* FeCa2O3 (P-3m1): DFT-PBEsol E_form -2.27 eV per atom
* In7P6Sb (R3m), applied [1-100]–[11-20] shear of +4.5%: DFT-r2SCAN (remark: without LO-TO splitting) highest-frequency Γ mode without LO–TO splitting 330 cm⁻¹
* Zr2Si (I4/mcm), biaxially strained by +0.8% in the (001) plane: PET-OMat-S (machine-learned potential) mean atomic volume 19.7 A^3/atom; vs measured: unstrained Zr2Si (I4/mcm): volume = 19.39 Å³/atom (diffraction)
* NiPtIrZr (Pmmm): r2SCAN+rVV10 electron spin polarization in an energy window around E_F -57.54 %, largest single-site spin moment (m_max) 0.504 μ_B
* FeV3Ti2 (R-3m): DFT-PBEsol density of states within about 0.2 eV of the Fermi energy 0.886 states/eV per atom, G_VRH 64.05 GPa, VRH-averaged elastic modulus E 172.3 GPa, elastic modulus C11 259.4 GPa, elastic modulus C12 130.9 GPa, elastic modulus C13 155.1 GPa
* BeCdSi2P4 (I-4): DFT (LDA) theoretical direct band gap 1.359 eV
* ZnNaRbO2 (C2/c), at the lattice parameters of KNaZnO2: vdW-DF3-opt1 theoretical direct band gap 2.044 eV
* PdBaO3 (P63/mmc): LAK E_form -1.72 eV per atom
* ZrMg2S3O (Cm): r2SCAN+D3(BJ) static ε_r 13.1
* InYN2 (Pmn21): DFT-PBEsol frequency of the lowest Γ-point optical mode (negative values denote imaginary frequencies) 84.54 cm⁻¹
* Au2MoZr3 (P4/mmm): DFT-r2SCAN mean atomic volume 19.5 A^3/atom
* AgY2O2 (I4/mmm): DFT-HSE06 density of states within about 0.2 eV of the Fermi energy 0.148 states/eV per atom, G_VRH 37.92 GPa, VRH-averaged elastic modulus E 98.12 GPa, elastic modulus C11 151.8 GPa, elastic modulus C12 69.79 GPa, elastic modulus C13 40.22 GPa
* RbSrSbCl6 (P312): MS-B86bl mean atomic volume 39.6 A^3/atom
* CuY4La (P4/mmm): DFT-HSE06 mean atomic volume 30.5 A^3/atom
* Li2Sr2AsPO8 (Amm2): DFT-r2SCAN conduction-band effective mass 0.56 m₀
* InAg4 (C2/m): DFT-PBEsol E_form -0.06 eV per atom